Computed values

SiSn (space group I-4m2) was studied in DFT-r2SCAN, where its average DOS within approximately ±0.2 eV of the Fermi level equals 0.386 states/eV per atom and its mean Fermi speed equals 12.67 10⁵ m/s.
Within TPSS, BiSb3Se2Te4 (space group Imm2) (at 1 GPa) is found to have a theoretical band-gap energy of 0.00 eV.
Within DFT-PBEsol, Ba2MgCl4I2 (space group I4/mmm) (under 0.5 GPa pressure) is found to have a volumetric strain of -2.173 %.
In the lab, ZrN (Fm-3m) shows a volume of 11.99 Å³/atom (diffraction). ZrN (space group P63/mmc) was studied in DFT-r2SCAN, where its V/N equals 12.1 Å³ per atom.
Within SevenNet-l3i5 (machine-learned potential), Ni5CuSn6 (space group P-3m1) is found to have an incompressibility of 108 GPa.
As measured, unstrained PbTiO3 (P4mm) has an electronic permittivity of 7 (300 K). As measured, unstrained PbTiO3 (tetragonal, P4mm) has a refractive index of 2.75 (at 589 nm). PbTiO3 (space group Amm2) (using the BaTiO3 cell parameters) was studied in DFT-PBEsol, where its one-third of the trace of the high-frequency dielectric tensor equals 7.333, its polarization-averaged long-wavelength refractive index equals 2.708 and its softest optical mode frequency at q = 0 (negative if unstable) equals -35.05 cm⁻¹.
Within PBE+D3(BJ), a sheet of GaTe (on the lattice of GaSe) is found to have a hole conductivity effective mass (directional harmonic mean) of 0.173 m_e.
Within PW91, LiNbCl6 (space group R-3) is found to have a V/N of 25.9 Å³ per atom.
Within SCAN, Cu2ZnHfSe4 (space group I-42m) (remark: doubtful) is found to have an electron effective mass of 0.57 m_e.
Within DFT-PBEsol, Ge3Si (space group P63mc) (shear strain of +4.5% between the [0001] and [1-100] directions) is found to have a softest optical mode frequency at q = 0 (negative if unstable) of 49.65 cm⁻¹.
Ge3Si3N8 (space group P-6) ((0001) biaxial strain, ε = +2.4%) was studied in PET-OMat-S (machine-learned potential), where its V/N equals 12.1 Å³ per atom.
ZrZn3 (space group Pm-3m) was studied in PET-MAD-S 1.6 (machine-learned potential), where its G_VRH equals 55.29 GPa, its VRH Young's modulus equals 140.8 GPa, its stiffness matrix element C11 equals 152.8 GPa, its stiffness matrix element C12 equals 78.80 GPa, its stiffness matrix element C44 equals 72.40 GPa and its Poisson's ratio (Voigt–Reuss–Hill average) equals 0.273.
RhNi2Al3 (space group P-3m1) was studied in RPBE, where its average DOS within approximately ±0.2 eV of the Fermi level equals 0.581 states/eV per atom.
Within SevenNet-l3i5 (machine-learned potential), TiIrCo2Si4 (space group Pm) is found to have an incompressibility of 125 GPa.
SnO2 (space group P3121) was studied in DFT-PBE, where its total-energy difference E − E_P6222 equals -140.0 meV atom⁻¹.
Within DFT (LDA), Ta3Mo3C4 (space group P3m1) ((0001) biaxial strain, ε = +0.8%) is found to have an average DOS within approximately ±0.4 eV of the Fermi level of 0.477 states/eV per atom.
Within revPBE, a 2D sheet of NbSnSSe3 is found to have a vacuum work function of 5.22 eV.
Within DFT-PBE, a sheet of AuCl (-0.5% biaxial strain in its plane) is found to have a hole conductivity effective mass (directional harmonic mean) of 0.570 m_e.
Within DFT (LDA), ZrBr (space group R-3m) is found to have a mean Fermi speed of 1.968 10⁵ m/s.
V2MnFe (space group P4/mmm) was studied in SevenNet-l3i5 (machine-learned potential), where its V/N equals 11.8 Å³ per atom.
B5N2As3 (space group Imm2) was studied in GFN1-xTB (tight binding) (remark: doubtful), where its electron effective mass equals 0.42 m_e.
ZnI2 (space group P42/nmc) was studied in rVV10, where its stiffness matrix element C33 equals 22.12 GPa, its stiffness matrix element C44 equals 9.64 GPa and its Poisson's ratio (Voigt–Reuss–Hill average) equals 0.296.
Within rev-vdW-DF2, LuIn3 (space group Pm-3m) is found to have an incompressibility of 57 GPa.
When unstrained SiC (R3m) is measured, the volume is 10.33 Å³/atom (diffraction). SiC (space group P3m1) (under uniaxial strain of +1% in the [0001] direction) was studied in DFT-PBEsol, where its V/N equals 10.4 Å³ per atom.